DFT (r2SCAN) gives Ti3InB (space group Pm-3m) a volume of 16.1 Å³/atom.
Experiment gives ZnP2 (P43212) a band gap of 2.21 eV (optical spectra). r²SCAN+rVV10 predicts that tetragonal zinc diphosphide has a calculated band gap of 1.59 eV.